Relaxed structures from a DFT study of interstitial Pt in TeO2 (P41212)

They can include metastable forms and reference structures, such as a clean host or a free molecule. Learned potentials proposed many of the starting structures, and made any amorphous part.

A periodic cell (O32PtTe16, charge +4), relaxed in r2SCAN with forces of up to 0.23 eV/Å left:
49
Lattice="-9.6885 0 0 0 -9.6885 0 -4.8443 -4.8443 7.7035" pbc="T T T"
Pt -7.059 -9.573 0.427
O -3.16 -1.356 0.385
O -3.101 -6.076 0.451
O -7.914 -5.947 0.503
O -8.153 -1.498 0.655
O -8.753 -8.76 1.119
O -4.048 -8.608 1.399
O -4.16 -3.696 1.446
O -9.106 -3.706 1.505
Te -2.581 -7.032 1.98
Te -7.384 -6.915 2.03
Te -2.642 -2.366 1.985
Te -7.538 -2.63 2.098
O -6.294 -10.243 2.272
O -11.065 -10.402 2.44
O -11.229 -5.403 2.579
O -6.265 -5.366 2.576
O -3.891 -11.407 3.221
O -8.824 -6.608 3.188
O -3.936 -6.63 3.257
O -8.576 -11.604 3.497
Te -5.042 -9.681 3.659
Te -9.908 -9.847 3.789
Te -4.892 -4.882 3.808
Te -9.915 -4.964 3.876
O -6.56 -8.308 4.242
O -6.531 -3.499 4.229
O -11.395 -8.504 4.309
O -11.477 -3.526 4.371
O -5.678 -10.732 5.106
O -10.439 -10.868 5.35
O -10.368 -6.041 5.351
O -5.448 -5.735 5.427
Te -7.089 -12.082 5.629
Te -11.943 -12.078 5.774
Te -11.939 -7.47 5.799
Te -7.206 -7.515 5.822
O -8.359 -9.082 6.247
O -8.238 -4.211 6.229
O -13.207 -9.064 6.275
O -13.011 -4.52 6.471
O -5.713 -12.742 6.874
O -5.937 -7.965 7.136
O -10.755 -7.981 7.176
O -10.889 -12.755 7.272
Te -5.075 -4.805 7.35
Te -14.381 -9.588 7.641
Te -9.292 -4.806 7.618
Te -9.537 -9.598 7.68

A periodic cell (O32PtTe16, charge +2), relaxed in r2SCAN with forces of up to 0.25 eV/Å left:
49
Lattice="-9.6885 0 0 0 -9.6885 0 -4.8443 -4.8443 7.7035" pbc="T T T"
Te -9.494 -4.662 0.002
O -2.877 -5.755 0.462
O -7.994 -0.987 0.59
O -3.061 -1.037 0.645
O -7.853 -6.337 0.811
Pt -5.847 -6.922 0.875
O -4.184 -8.129 1.043
O -9.484 -8.401 1.376
O -8.879 -3.581 1.405
O -4.199 -3.493 1.423
Te -2.404 -6.962 1.834
Te -7.382 -2.205 1.9
Te -2.543 -2.289 2.015
Te -7.91 -7.656 2.255
O -6.036 -10.259 2.419
O -10.855 -5.474 2.427
O -10.986 -10.438 2.519
O -6.074 -5.816 2.58
O -3.576 -6.561 3.254
O -3.692 -11.48 3.426
O -8.475 -11.43 3.368
O -8.711 -6.636 3.64
Te -4.87 -5.019 3.785
Te -9.853 -9.86 3.892
Te -4.948 -9.823 3.876
Te -9.826 -4.931 3.93
O -6.551 -3.721 4.216
O -11.527 -3.578 4.233
O -11.349 -8.458 4.33
O -6.454 -8.429 4.368
O -10.396 -10.932 5.314
O -5.591 -10.929 5.262
O -5.315 -6.063 5.306
O -10.566 -5.895 5.369
Te -7.139 -12.315 5.62
Te -12.097 -12.213 5.671
Te -11.967 -7.418 5.772
Te -6.962 -7.326 5.789
O -8.376 -4.39 6.146
O -8.31 -8.843 6.198
O -13.093 -9.154 6.345
O -13.288 -4.109 6.289
O -10.818 -12.903 6.95
O -6.064 -12.875 7.058
O -5.83 -7.978 7.185
O -10.777 -7.869 7.163
Te -4.835 -14.441 7.561
Te -9.406 -9.407 7.622
Te -9.449 -4.855 7.609

A periodic cell (O32PtTe16), relaxed in r2SCAN with forces of up to 0.37 eV/Å left:
49
Lattice="-9.6885 0 0 0 -9.6885 0 -4.8443 -4.8443 7.7035" pbc="T T T"
Te -4.455 -9.69 0.042
Te -9.507 -4.744 0.005
O -7.879 -6.034 0.432
O -3.18 -6.026 0.542
O -2.979 -1.181 0.516
O -8.195 -1.547 0.796
O -4.162 -8.459 1.417
O -9.278 -8.139 1.443
O -4.129 -3.58 1.419
O -9.005 -3.823 1.603
Te -7.503 -7.146 1.908
Te -2.543 -7.103 1.947
Te -2.494 -2.355 2.019
Te -7.396 -2.546 2.157
O -6.132 -5.577 2.448
O -11.019 -5.481 2.41
O -10.972 -10.436 2.549
O -6.225 -10.485 2.562
O -3.749 -11.433 3.279
O -8.553 -6.473 3.338
O -3.683 -6.621 3.374
O -8.544 -11.654 3.531
Te -5.052 -9.807 3.844
Te -4.969 -5.012 3.821
Te -9.85 -4.944 3.789
Te -9.794 -9.84 3.883
O -11.579 -3.479 4.108
O -6.597 -8.461 4.327
O -11.339 -8.552 4.407
O -6.585 -3.64 4.408
O -10.389 -6.081 5.184
O -10.262 -10.91 5.347
O -5.583 -10.839 5.323
O -5.471 -6.087 5.284
Te -12.096 -12.045 5.565
Te -7.202 -12.152 5.747
Te -11.908 -7.355 5.79
Te -7.062 -7.389 5.812
O -4.034 -13.243 5.894
O -8.354 -8.999 6.301
O -8.349 -4.169 6.282
O -13.191 -8.973 6.372
O -11.057 -12.975 6.843
O -5.927 -7.973 7.192
O -10.737 -7.858 7.183
O -6.157 -12.595 7.273
Te -4.745 -14.043 7.541
Te -9.533 -9.514 7.692
Pt -11.963 -4.936 7.671

A periodic cell (O32PtTe16, charge -2), relaxed in r2SCAN with forces of up to 0.25 eV/Å left:
49
Lattice="-9.6885 0 0 0 -9.6885 0 -4.8443 -4.8443 7.7035" pbc="T T T"
Te -4.4 -9.592 0.015
Te -9.346 -9.247 0.058
Te -9.678 -4.673 0.073
O -7.931 -1.302 0.5
O -2.916 -1.343 0.453
O -3.123 -6.08 0.639
O -8.372 -5.977 0.828
O -4.187 -3.632 1.315
O -9.142 -3.51 1.48
O -3.848 -8.732 1.643
O -9.385 -8.477 1.895
Te -2.51 -2.437 1.904
Te -7.47 -2.348 1.961
Te -2.5 -7.181 2.057
Te -7.614 -7.116 2.117
O -6.181 -10.332 2.385
O -6.256 -5.703 2.392
O -11.04 -10.502 2.491
O -10.901 -5.502 2.477
O -3.783 -11.543 3.204
O -8.545 -11.446 3.393
O -3.658 -6.63 3.424
O -8.579 -6.49 3.661
Te -5.085 -9.791 3.799
Te -5.033 -4.934 3.811
Te -9.933 -9.867 3.864
Te -9.908 -4.904 3.946
O -11.537 -3.553 4.117
O -11.504 -8.466 4.337
O -6.64 -8.517 4.32
O -6.611 -3.655 4.301
O -5.619 -6.138 5.147
O -10.659 -10.937 5.242
O -5.621 -10.941 5.179
Te -12.462 -12.149 5.377
O -10.587 -5.936 5.356
O -4.111 -4.062 5.447
Te -7.107 -12.331 5.825
Te -12.056 -7.457 5.845
Te -7.126 -7.347 5.763
O -8.325 -9.161 6.31
O -13.247 -9.115 6.426
O -7.878 -4.456 6.382
O -9.878 -12.711 7.143
O -10.805 -8.039 7.098
O -5.915 -7.871 7.089
O -5.846 -12.541 7.245
Pt -11.847 -13.198 7.517
Te -9.507 -9.687 7.666

A periodic cell (O32PtTe16, charge -4), relaxed in r2SCAN with forces of up to 0.27 eV/Å left:
49
Lattice="-9.6885 0 0 0 -9.6885 0 -4.8443 -4.8443 7.7035" pbc="T T T"
Te -4.64 -4.727 -0.001
Te -4.699 -9.5 0.099
Te -9.559 -4.718 0.064
O -2.984 -6.055 0.451
O -7.932 -1.449 0.525
O -3.097 -1.226 0.574
O -8.221 -6.068 0.655
O -3.993 -8.475 1.546
O -4.007 -3.696 1.459
O -8.997 -3.646 1.522
Te -7.765 -7.456 1.901
Te -2.367 -7.127 1.887
O -5.916 -5.718 1.982
Te -7.417 -2.39 2.041
Te -2.485 -2.248 2.014
O -9.468 -8.127 2.222
O -10.735 -5.523 2.421
O -6.188 -10.333 2.468
O -11.233 -10.3 2.837
O -3.85 -11.51 3.249
O -3.427 -6.376 3.242
O -8.578 -11.424 3.353
Te -4.994 -5.125 3.51
O -8.271 -6.304 3.666
Te -5.101 -9.805 3.907
Te -9.663 -4.97 3.91
Te -9.891 -9.722 4.027
O -11.14 -3.242 4.174
O -6.748 -3.706 4.409
O -6.737 -8.773 4.521
O -11.427 -8.349 4.466
O -5.425 -6.616 4.649
O -3.673 -4.178 5.039
O -5.524 -11.032 5.265
O -10.477 -5.918 5.349
Te -12.383 -12.282 5.446
O -10.369 -10.71 5.528
Te -6.973 -7.291 5.744
Te -7.267 -12.277 5.781
Te -11.996 -7.333 5.94
O -13.166 -9.041 6.424
O -8.346 -8.805 6.425
O -8.309 -4.247 6.392
O -5.808 -7.857 7.135
O -10.597 -12.855 7.233
O -6.074 -12.732 7.228
O -10.797 -7.91 7.268
Pt -12.556 -13.8 7.439
Te -5.252 -4.903 7.529

A periodic cell (O32PtTe16, charge -3, atomic moments summing to 0.7 μB), relaxed in r2SCAN with forces of up to 0.22 eV/Å left:
49
Lattice="-9.6885 0 0 0 -9.6885 0 -4.8443 -4.8443 7.7035" pbc="T T T"
Te -4.458 -9.514 0.032
Te -9.645 -4.67 0.086
O -7.825 -1.376 0.376
O -2.959 -1.308 0.4
O -3.082 -6.108 0.632
O -8.515 -6.039 0.985
O -4.126 -3.705 1.293
O -9.116 -3.514 1.491
O -3.86 -8.721 1.68
O -9.396 -8.6 1.924
Te -2.557 -2.401 1.87
Te -7.441 -2.316 1.931
Te -2.49 -7.168 2.097
Te -7.577 -7.164 2.175
O -6.284 -10.28 2.428
O -6.242 -5.71 2.39
O -10.96 -5.468 2.519
O -11.193 -10.424 2.59
O -4.009 -11.535 2.964
O -8.616 -11.398 3.28
O -3.68 -6.598 3.429
Te -9.874 -9.744 3.728
Te -5.03 -9.874 3.764
O -8.648 -6.425 3.75
Te -5.024 -4.905 3.85
Te -9.892 -4.885 3.951
O -11.572 -3.363 3.999
O -11.442 -8.359 4.314
O -6.64 -3.628 4.292
O -6.559 -8.52 4.375
O -5.596 -10.97 5.18
O -10.563 -10.826 5.247
O -5.667 -6.102 5.155
Te -12.278 -11.89 5.33
O -10.714 -5.771 5.4
O -4.091 -4.103 5.485
Te -7.117 -12.311 5.824
Te -7.103 -7.378 5.786
Te -12.009 -7.417 5.874
O -8.217 -9.221 6.33
O -7.958 -4.403 6.344
O -13.115 -9.161 6.532
O -10.664 -8.002 7.014
O -5.832 -7.843 7.087
O -9.832 -12.577 7.212
O -5.865 -12.577 7.249
Pt -11.828 -13.023 7.521
Te -14.12 -14.06 7.601
Te -9.452 -9.739 7.635

A periodic cell (O32PtTe16, charge -1, atomic moments summing to 0.8 μB), relaxed in r2SCAN with forces of up to 0.29 eV/Å left:
49
Lattice="-9.6885 0 0 0 -9.6885 0 -4.8443 -4.8443 7.7035" pbc="T T T"
Te -9.479 -4.781 0.062
Te -9.674 -9.623 0.185
Te -4.691 -9.579 0.237
O -6.084 -8.115 0.325
O -2.967 -1.134 0.368
O -3.177 -6.179 0.544
O -8.15 -6.196 0.629
O -8.002 -1.326 0.612
O -4.012 -3.687 1.318
O -8.932 -3.705 1.529
O -3.966 -8.643 1.725
O -9.364 -8.673 1.797
Te -2.509 -2.321 1.793
Te -2.515 -7.133 2.037
Te -7.397 -7.189 2.056
Te -7.379 -2.339 2.053
O -6.143 -5.772 2.366
O -10.879 -5.503 2.379
O -6.239 -10.291 2.494
O -11.145 -10.402 2.745
O -3.907 -11.501 2.966
O -8.569 -11.467 3.395
O -3.591 -6.491 3.444
O -8.563 -6.511 3.505
Te -4.994 -9.868 3.845
Te -9.768 -9.761 3.833
Te -9.782 -4.952 3.823
O -11.363 -3.275 3.819
Te -4.989 -4.91 3.861
O -6.505 -8.498 4.38
O -11.347 -8.438 4.43
O -6.794 -3.801 4.472
Te -12.101 -11.811 5.131
O -5.528 -11.036 5.211
O -3.9 -3.892 5.184
O -10.302 -10.899 5.346
O -5.474 -6.089 5.266
O -10.579 -5.873 5.265
Te -7.034 -7.384 5.808
Te -7.179 -12.29 5.872
Te -11.936 -7.374 5.865
O -8.292 -9.085 6.287
O -8.643 -13.632 6.465
O -13.081 -9.091 6.452
Pt -12.373 -13.594 6.803
O -10.683 -7.884 7.178
O -5.866 -7.937 7.161
O -6.024 -12.869 7.255
Te -9.494 -9.603 7.637

A periodic cell (O32PtTe16, charge +1, atomic moments summing to 0.9 μB), relaxed in r2SCAN with forces of up to 0.33 eV/Å left:
49
Lattice="-9.6885 0 0 0 -9.6885 0 -4.8443 -4.8443 7.7035" pbc="T T T"
Te -4.415 -9.688 0.018
Te -0.087 -9.236 0.005
Te -4.695 -4.684 0.012
O -7.925 -6.041 0.472
O -2.942 -1.185 0.505
O -3.168 -5.999 0.554
O -8.236 -1.462 0.735
O -4.128 -8.465 1.403
O -4.144 -3.554 1.422
O -9.321 -8.193 1.544
O -9.022 -3.759 1.55
Te -7.483 -7.108 1.955
Te -2.55 -7.082 1.962
Te -2.507 -2.368 2.006
Te -7.423 -2.505 2.081
O -6.196 -10.437 2.417
O -11.021 -5.466 2.435
O -10.934 -10.424 2.505
O -6.125 -5.572 2.453
O -3.72 -11.401 3.282
O -3.701 -6.636 3.388
O -8.553 -6.462 3.376
O -8.493 -11.596 3.516
Te -5.056 -9.798 3.777
Te -9.858 -4.937 3.825
Te -9.808 -9.807 3.866
Te -4.979 -5.033 3.856
O -11.562 -3.473 4.152
O -6.637 -8.5 4.303
O -11.366 -8.54 4.379
O -6.557 -3.647 4.378
O -5.568 -10.897 5.222
O -10.419 -6.057 5.219
O -10.33 -10.91 5.316
O -5.523 -6.116 5.291
Te -12.021 -12.017 5.588
Te -7.184 -12.149 5.69
Te -11.938 -7.394 5.79
Te -7.099 -7.422 5.79
O -13.482 -3.927 6.143
O -13.202 -9.011 6.338
O -8.398 -9.032 6.291
O -8.28 -4.183 6.269
O -10.962 -12.884 6.901
O -6.075 -12.566 7.215
O -5.959 -8.002 7.171
O -10.78 -7.877 7.193
Pt -12.002 -14.481 7.664
Te -14.376 -9.58 7.694

A periodic cell (O32PtTe16, charge +3, atomic moments summing to 0.9 μB), relaxed in r2SCAN with forces of up to 0.27 eV/Å left:
49
Lattice="-9.6885 0 0 0 -9.6885 0 -4.8443 -4.8443 7.7035" pbc="T T T"
O -2.869 -5.74 0.478
O -7.972 -1 0.574
O -3.074 -1.021 0.658
Pt -5.796 -6.811 0.809
O -7.815 -6.263 0.761
O -4.185 -8.078 1.012
O -9.397 -8.404 1.427
O -8.906 -3.557 1.381
O -4.225 -3.52 1.452
Te -2.398 -6.961 1.87
Te -7.39 -2.216 1.903
Te -2.52 -2.259 2.022
Te -7.855 -7.553 2.23
O -6.041 -10.264 2.405
O -10.863 -5.48 2.45
O -10.959 -10.439 2.503
O -6.074 -5.794 2.561
O -3.59 -6.572 3.271
O -3.673 -11.463 3.436
O -8.481 -11.442 3.375
O -8.708 -6.663 3.631
Te -4.878 -5.009 3.809
Te -9.831 -9.869 3.899
Te -4.962 -9.825 3.867
Te -9.855 -4.922 3.963
O -6.533 -3.735 4.241
O -11.516 -3.582 4.238
O -11.361 -8.469 4.3
O -6.53 -8.442 4.331
O -10.411 -10.927 5.32
O -5.589 -10.93 5.26
O -5.356 -6.094 5.3
O -10.547 -5.929 5.393
Te -7.11 -12.318 5.648
Te -12.116 -12.199 5.658
Te -11.962 -7.48 5.773
Te -6.989 -7.324 5.764
O -8.376 -4.388 6.149
O -8.347 -8.91 6.192
O -13.154 -9.151 6.293
O -13.281 -4.123 6.282
O -10.838 -12.87 6.96
O -6.035 -12.864 7.096
O -10.793 -8.035 7.169
O -5.88 -7.984 7.169
Te -4.797 -14.44 7.588
Te -9.448 -4.845 7.611
Te -14.37 -9.489 7.691
Te -9.364 -9.437 7.661

A periodic cell (O32PtTe16, charge -4), relaxed in r2SCAN with forces of up to 0.22 eV/Å left:
49
Lattice="-9.6885 0 0 0 -9.6885 0 -4.8443 -4.8443 7.7035" pbc="T T T"
Te -4.523 -4.264 0.033
Te -4.685 -9.29 0.109
Pt -5.272 -6.792 0.145
Te -9.665 -4.668 0.056
O -7.882 -1.16 0.535
O -3.492 -1.365 0.637
O -3.242 -6.29 0.763
O -8.185 -5.827 0.897
O -9.231 -3.343 1.345
O -8.921 -8.487 1.449
O -3.949 -8.742 1.909
O -4.53 -3.64 1.887
Te -2.667 -2.374 1.98
Te -7.428 -2.278 1.955
Te -7.339 -7.046 2.071
Te -2.451 -7.259 2.18
O -10.918 -5.646 2.303
O -11.046 -10.521 2.359
O -6.083 -10.427 2.47
O -6.178 -5.514 2.744
O -8.52 -11.332 3.343
O -3.689 -11.429 3.48
O -8.467 -6.715 3.532
O -3.557 -6.575 3.562
Te -9.842 -9.747 3.709
Te -4.875 -9.85 3.829
O -11.73 -3.655 3.803
Te -10.165 -4.766 3.878
Te -4.94 -4.884 3.999
O -6.316 -8.196 4.068
O -11.608 -8.612 4.453
O -6.583 -3.571 4.459
O -10.611 -6.215 5.033
O -10.33 -10.905 5.065
O -5.687 -10.799 5.275
O -8.508 -9.035 5.377
Te -7.319 -7.497 5.508
O -5.445 -5.933 5.453
O -10.325 -3.796 5.74
Te -12.082 -7.381 5.79
Te -7.073 -12.206 5.942
Te -11.692 -12.13 5.961
O -13.225 -9.062 6.449
O -12.994 -4.161 6.449
O -7.905 -13.889 6.805
O -6.181 -8.217 6.899
O -5.666 -12.595 7.154
O -10.838 -7.816 7.194
Te -14.312 -14.343 7.682

A periodic cell (O32PtTe16, charge +2), relaxed in r2SCAN:
49
Lattice="-9.6885 0 0 0 -9.6885 0 -4.8443 -4.8443 7.7035" pbc="T T T"
Te -4.713 -4.63 0.026
Te -9.703 -9.379 0.091
O -3.216 -6.012 0.522
O -7.918 -5.893 0.514
O -2.616 -1.13 0.56
O -7.919 -0.876 0.861
Pt -6.268 -9.352 1.04
O -4.273 -8.75 1.132
O -9.091 -3.438 1.282
O -4.114 -3.402 1.329
O -9.22 -8.175 1.46
Te -2.595 -7.075 1.935
Te -7.533 -6.978 2.002
Te -7.516 -2.448 2.006
Te -2.425 -2.336 2.076
O -11.112 -5.522 2.44
O -6.172 -5.417 2.475
O -10.905 -10.429 2.578
O -6.137 -10.488 2.671
O -3.668 -11.402 3.347
O -3.853 -6.729 3.281
O -8.644 -6.448 3.427
O -8.575 -11.642 3.474
Te -4.866 -9.802 3.941
Te -4.987 -4.984 3.874
Te -9.978 -4.913 3.853
Te -9.82 -9.883 4.009
O -6.554 -8.505 4.307
O -11.626 -3.648 4.318
O -6.407 -3.498 4.277
O -11.38 -8.511 4.368
O -10.487 -6.025 5.259
O -5.601 -6.037 5.301
O -10.407 -10.987 5.403
O -5.446 -10.856 5.375
Te -7.136 -12.202 5.703
Te -7.106 -7.438 5.731
Te -12.086 -12.282 5.832
Te -12.015 -7.408 5.759
O -8.231 -4.224 6.014
O -13.275 -9.046 6.202
O -8.469 -9.003 6.257
O -13.38 -4.119 6.368
O -10.884 -13.064 7.044
O -5.989 -8.031 7.115
O -6.1 -12.747 7.208
O -10.925 -7.873 7.211
Te -9.042 -5.233 7.397
Te -14.422 -9.555 7.615

A periodic cell (O32PtTe16, charge +4), relaxed in HSE06 with forces of up to 0.13 eV/Å left:
49
Lattice="-9.6885 0 0 0 -9.6885 0 -4.8443 -4.8443 7.7035" pbc="T T T"
Pt -7.066 -9.564 0.413
O -3.153 -1.355 0.396
O -3.099 -6.058 0.471
O -7.937 -5.934 0.528
O -8.114 -1.491 0.634
O -8.73 -8.787 1.085
O -4.024 -8.602 1.404
O -4.154 -3.683 1.431
O -9.106 -3.695 1.491
Te -2.576 -7.008 1.988
Te -7.39 -6.891 2.041
Te -2.654 -2.351 1.994
Te -7.566 -2.62 2.085
O -6.286 -10.208 2.239
O -11.055 -10.424 2.449
O -11.214 -5.396 2.576
O -6.257 -5.374 2.573
O -3.893 -11.387 3.213
O -8.802 -6.588 3.211
O -3.92 -6.598 3.262
O -8.582 -11.581 3.474
Te -5.068 -9.679 3.641
Te -9.922 -9.861 3.797
Te -4.899 -4.878 3.802
Te -9.93 -4.976 3.896
O -6.561 -8.306 4.244
O -6.532 -3.516 4.229
O -11.394 -8.526 4.319
O -11.472 -3.535 4.402
O -5.707 -10.736 5.074
O -10.392 -6.063 5.335
O -10.441 -10.881 5.354
O -5.437 -5.713 5.418
Te -7.066 -12.106 5.621
Te -11.935 -12.078 5.785
Te -11.932 -7.499 5.8
Te -7.205 -7.538 5.822
O -8.364 -9.074 6.247
O -8.268 -4.208 6.241
O -13.215 -9.065 6.284
O -12.995 -4.536 6.488
O -5.714 -12.76 6.867
O -5.942 -7.988 7.122
O -10.761 -8.013 7.167
O -10.941 -12.744 7.309
Te -5.057 -4.816 7.331
Te -14.379 -9.587 7.644
Te -9.271 -4.807 7.645
Te -9.521 -9.589 7.683

A periodic cell (O32PtTe16, charge +3, net moment 1 μB), relaxed in HSE06 with forces of up to 0.26 eV/Å left:
49
Lattice="-9.6885 0 0 0 -9.6885 0 -4.8443 -4.8443 7.7035" pbc="T T T"
O -2.881 -5.742 0.484
O -7.994 -0.999 0.585
O -3.078 -1.001 0.667
Pt -5.803 -6.814 0.817
O -7.784 -6.265 0.772
O -4.209 -8.052 1.018
O -9.402 -8.403 1.418
O -8.898 -3.557 1.372
O -4.208 -3.515 1.438
Te -2.407 -6.942 1.871
Te -7.407 -2.203 1.903
Te -2.535 -2.239 2.021
Te -7.88 -7.548 2.223
O -6.045 -10.278 2.412
O -10.951 -10.449 2.502
O -10.867 -5.482 2.454
O -6.05 -5.798 2.551
O -3.58 -6.565 3.275
O -8.484 -11.437 3.372
O -3.673 -11.448 3.429
O -8.714 -6.664 3.612
Te -4.883 -5.03 3.812
Te -9.836 -9.881 3.896
Te -4.978 -9.839 3.867
Te -9.874 -4.936 3.969
O -6.516 -3.746 4.247
O -11.35 -8.479 4.306
O -6.534 -8.455 4.339
O -11.5 -3.588 4.252
O -10.419 -10.924 5.309
O -5.597 -10.936 5.252
O -5.371 -6.104 5.294
O -10.547 -5.949 5.382
Te -7.096 -12.332 5.64
Te -12.096 -12.205 5.66
Te -11.942 -7.501 5.772
Te -6.979 -7.344 5.76
O -8.356 -8.913 6.203
O -8.38 -4.359 6.157
O -13.156 -9.143 6.295
O -13.278 -4.108 6.286
O -10.841 -12.845 6.971
O -6.033 -12.876 7.084
O -10.79 -8.065 7.165
O -5.883 -7.994 7.165
Te -4.784 -14.43 7.58
Te -9.431 -4.812 7.622
Te -14.362 -9.47 7.686
Te -9.355 -9.431 7.667

A periodic cell (O32PtTe16, charge +2), relaxed in HSE06 with forces of up to 0.26 eV/Å left:
49
Lattice="-9.6885 0 0 0 -9.6885 0 -4.8443 -4.8443 7.7035" pbc="T T T"
O -2.898 -5.755 0.467
O -8.018 -0.988 0.6
O -3.057 -1.019 0.652
O -7.82 -6.352 0.821
Pt -5.852 -6.941 0.881
O -4.203 -8.114 1.049
O -9.49 -8.401 1.371
O -8.866 -3.585 1.398
O -4.183 -3.474 1.409
Te -2.412 -6.942 1.83
Te -7.4 -2.19 1.901
Te -2.557 -2.269 2.016
Te -7.935 -7.648 2.254
O -6.043 -10.268 2.426
O -10.861 -5.472 2.422
O -10.979 -10.446 2.525
O -6.047 -5.83 2.569
O -3.561 -6.554 3.258
O -3.692 -11.464 3.42
O -8.477 -11.425 3.367
O -8.726 -6.633 3.621
Te -4.873 -5.044 3.785
Te -9.859 -9.871 3.894
Te -4.963 -9.84 3.876
Te -9.846 -4.944 3.928
O -6.535 -3.736 4.221
O -11.517 -3.581 4.246
O -11.338 -8.466 4.336
O -6.454 -8.439 4.38
O -10.401 -10.929 5.31
O -5.601 -10.938 5.253
O -5.318 -6.074 5.301
O -10.575 -5.91 5.349
Te -7.124 -12.334 5.611
Te -12.079 -12.225 5.678
Te -11.949 -7.43 5.765
Te -6.948 -7.342 5.788
O -8.382 -4.367 6.15
O -8.316 -8.827 6.212
O -13.094 -9.143 6.346
O -13.291 -4.098 6.294
O -10.828 -12.896 6.965
O -6.063 -12.889 7.048
O -5.833 -7.987 7.185
O -10.776 -7.878 7.156
Te -4.824 -14.431 7.556
Te -9.399 -9.385 7.626
Te -9.429 -4.829 7.62
Te -14.327 -9.487 7.7

A periodic cell (O32PtTe16, charge +1, net moment 1 μB), relaxed in HSE06 with forces of up to 0.18 eV/Å left:
49
Lattice="-9.6885 0 0 0 -9.6885 0 -4.8443 -4.8443 7.7035" pbc="T T T"
Te -4.4 -9.677 0.026
Te -4.673 -4.666 0.012
O -7.925 -6.022 0.473
O -2.945 -1.182 0.517
O -3.178 -5.998 0.559
O -8.212 -1.464 0.699
O -4.109 -8.471 1.402
O -4.125 -3.545 1.413
O -9.295 -8.189 1.516
O -9.016 -3.756 1.54
Te -7.496 -7.084 1.945
Te -2.563 -7.068 1.962
Te -2.518 -2.355 2.013
Te -7.447 -2.487 2.064
O -6.192 -10.446 2.423
O -11.021 -5.477 2.438
O -10.932 -10.431 2.508
O -6.125 -5.58 2.456
O -3.713 -11.387 3.278
O -3.707 -6.623 3.379
O -8.552 -6.451 3.363
O -8.507 -11.58 3.492
Te -5.075 -9.82 3.784
Te -9.869 -4.954 3.82
Te -9.82 -9.823 3.864
Te -4.996 -5.044 3.861
O -11.554 -3.491 4.185
O -6.626 -8.505 4.314
O -11.35 -8.542 4.386
O -6.556 -3.652 4.384
O -5.588 -10.908 5.223
O -10.428 -6.058 5.212
O -10.336 -10.915 5.313
O -5.535 -6.118 5.287
Te -12.01 -12.033 5.601
Te -7.185 -12.167 5.684
Te -11.923 -7.416 5.793
Te -7.083 -7.439 5.791
O -13.508 -3.907 6.171
O -13.202 -8.999 6.339
O -8.392 -9.025 6.294
O -8.289 -4.178 6.281
O -10.975 -12.882 6.928
O -6.095 -12.579 7.217
O -5.96 -8.01 7.174
O -10.773 -7.891 7.186
Pt -11.999 -14.485 7.66
Te -4.919 -14.062 7.701
Te -14.362 -9.565 7.691

A periodic cell (O32PtTe16), relaxed in HSE06 with forces of up to 0.14 eV/Å left:
49
Lattice="-9.6885 0 0 0 -9.6885 0 -4.8443 -4.8443 7.7035" pbc="T T T"
Te -9.496 -4.734 0.002
Te -4.438 -9.688 0.05
O -7.889 -6.02 0.441
O -3.183 -6.018 0.546
O -2.982 -1.179 0.527
O -8.15 -1.558 0.759
O -4.14 -8.463 1.409
O -9.27 -8.126 1.439
O -4.122 -3.569 1.408
O -8.994 -3.816 1.584
Te -7.525 -7.131 1.905
Te -2.553 -7.088 1.941
Te -2.507 -2.346 2.029
Te -7.41 -2.54 2.147
O -11.019 -5.487 2.414
O -6.139 -5.581 2.457
O -10.966 -10.451 2.55
O -6.226 -10.493 2.563
O -3.747 -11.412 3.27
O -8.56 -6.453 3.329
O -3.688 -6.61 3.358
O -8.556 -11.639 3.501
Te -5.074 -9.822 3.848
Te -9.864 -4.96 3.792
Te -4.989 -5.027 3.822
Te -9.798 -9.866 3.884
O -11.579 -3.48 4.13
O -6.588 -8.467 4.338
O -11.321 -8.552 4.407
O -6.575 -3.653 4.421
O -10.41 -6.072 5.184
O -10.262 -10.912 5.345
O -5.602 -10.851 5.316
O -5.478 -6.095 5.28
Te -12.099 -12.055 5.57
Te -7.185 -12.178 5.754
Te -11.899 -7.387 5.784
Te -7.045 -7.402 5.815
O -4.042 -13.21 5.915
O -8.352 -8.985 6.308
O -8.368 -4.173 6.288
O -13.198 -8.97 6.366
O -11.076 -12.955 6.864
O -5.928 -7.983 7.194
O -10.741 -7.878 7.171
O -6.168 -12.62 7.278
Te -14.387 -14.037 7.551
Te -9.515 -9.503 7.691
Pt -11.953 -4.912 7.674

A periodic cell (O32PtTe16, charge -1, net moment 1 μB), relaxed in HSE06 with forces of up to 0.20 eV/Å left:
49
Lattice="-9.6885 0 0 0 -9.6885 0 -4.8443 -4.8443 7.7035" pbc="T T T"
Te -9.459 -4.769 0.062
Te -9.678 -9.596 0.194
Te -4.698 -9.543 0.235
O -6.091 -8.128 0.32
O -2.965 -1.131 0.365
O -8.166 -6.204 0.636
O -3.196 -6.172 0.559
O -7.998 -1.317 0.601
O -4.008 -3.676 1.304
O -8.906 -3.71 1.518
O -3.962 -8.629 1.716
O -9.387 -8.702 1.811
Te -2.524 -2.308 1.772
Te -2.532 -7.116 2.045
Te -7.393 -2.314 2.043
Te -7.407 -7.157 2.075
O -6.16 -5.79 2.391
O -10.876 -5.505 2.378
O -6.244 -10.298 2.508
O -11.148 -10.416 2.733
O -3.911 -11.492 2.948
O -8.588 -11.461 3.373
O -3.583 -6.465 3.449
O -8.58 -6.506 3.501
Te -4.993 -9.891 3.845
Te -9.785 -9.78 3.817
Te -9.797 -4.966 3.817
O -11.372 -3.287 3.824
Te -4.979 -4.909 3.896
O -6.472 -8.496 4.387
O -11.347 -8.437 4.421
O -6.768 -3.792 4.506
Te -12.094 -11.824 5.108
O -5.518 -11.047 5.208
O -3.881 -3.958 5.205
O -10.332 -10.898 5.33
O -5.477 -6.091 5.271
O -10.589 -5.877 5.253
Te -7 -7.393 5.806
Te -7.174 -12.293 5.884
Te -11.926 -7.394 5.857
O -8.282 -9.083 6.289
O -13.077 -9.095 6.446
O -8.641 -13.603 6.476
Pt -12.362 -13.594 6.802
O -10.684 -7.899 7.162
O -5.853 -7.941 7.161
O -6.032 -12.863 7.274
Te -9.474 -9.589 7.631
